Calculated properties

## Mn₂GeBr₆ in No. 162
HSE results
maximum site-projected spin moment: 4.561 Bohr magnetons

## wolframite-type NiMoO₄
r²SCAN results
maximum site-projected spin moment: 1.638 Bohr magnetons
50th-percentile optical transition energy: 4.698 eV
lab value: NiMoO4 (C2/m): ordered moment = 1.62 μB (for Ni, 1.5 K, neutron powder diffraction)

## FeAsO₄ in No. 88, 6 GPa
r²SCAN results
maximum site-projected spin moment: 4.098 Bohr magnetons
lab value: FeAsO4 (P21/c) at ambient pressure: ordered moment = 4.01 μB (for Fe, 4.2 K, time-of-flight neutron powder diffraction)

## NiPtF₆ in No. 149
r²SCAN-L results
maximum site-projected spin moment: 1.687 Bohr magnetons

## TiMoTaO6 in P-31c, +3% uniaxial strain along [11-20], other dimensions held
HSE results
maximum site-projected spin moment: 2.535 Bohr magnetons

## Ba₂UMnO₆ in No. 225
GGA-PBEsol results
maximum site-projected spin moment: 4.062 Bohr magnetons

## C6H23N3NiO7Te in P-1
rMGGAC results
maximum site-projected spin moment: 1.712 Bohr magnetons

## Na2MnF6 in C2/m, on the lattice of Ag2MnF6
MGGAC results
maximum site-projected spin moment: 2.793 Bohr magnetons

## Au₄CoSn₂S₇ in No. 5
PBEsol+SOC results
remark: not the ground state
maximum site-projected spin moment: 2.186 Bohr magnetons
maximum magnitude of the site-projected orbital moment: 0.184 Bohr magnetons

## MnGeTe₃ in No. 148, AFM, alternating (101̄0) planes
HSE results
maximum site-projected spin moment: 4.082 Bohr magnetons

## MnWB in P4/mbm
GGA-PBEsol results
remark: doubtful
maximum site-projected spin moment: 0.884 Bohr magnetons

## BaGdO₆I in No. 149
PBEsol+U results
maximum site-projected spin moment: 6.990 Bohr magnetons